Compound	Symmetry	Method	Volume [Å³/atom]	experimental value
HfI<sub>2</sub>	P6<sub>3</sub>/mmc, hexagonal	HSE06+D3	27.8	-
YRhPdSb	P4/nmm, tetragonal	DFT (r2SCAN)	18.9	-
Ti<sub>5</sub>C<sub>4</sub>H	C2/m, monoclinic	DFT (r2SCAN)	10.1	-
CaCl<sub>2</sub>O<sub>2</sub>	P-3m1, trigonal	r2SCAN+rVV10	19.0	CaCl2O2 (Ccce): volume = 10.39 Å³/atom (diffraction)
Nb<sub>2</sub>In<sub>7</sub>N	P-3m1, trigonal	DFT (r2SCAN)	21.8	-
NdHf<sub>3</sub>S<sub>6</sub>	C2/m, monoclinic	r2SCAN+rVV10	22.2	-
SmBiAl<sub>2</sub>Mo<sub>2</sub>O<sub>12</sub>	P2<sub>1</sub>, monoclinic	DFT (r2SCAN)	11.4	-
GaVO<sub>4</sub>	P-1, triclinic	r2SCAN+U	9.7	-